First-principles data

With DFT-PBE, we obtain for L12 ScAl3 (P = 15 GPa) a DOS within ~0.2 eV of EF of 0.273 states/eV per atom and a mean carrier speed at the Fermi energy of 8.382 10⁵ m/s.
Calculations on ordered CdS0.5Te0.5 (space group R-3m) with DFT-PBEsol (remark: without LO-TO splitting) yield a maximum zone-center phonon frequency (no LO-TO splitting) of 191 1/cm.
Calculations on AlH3 (space group R-3c) (P = 3 GPa) with DFT-PBEsol yield a volume of 7.5 Å^3/atom. In experiments on AlH3 (Pnnm) at ambient pressure, the volume is 9.52 Å³/atom (293 K, diffraction).
Calculations on Heusler LiAg2Sn with DFT-PBEsol (remark: without LO-TO splitting) yield a maximum zone-center phonon frequency (no LO-TO splitting) of 288 1/cm.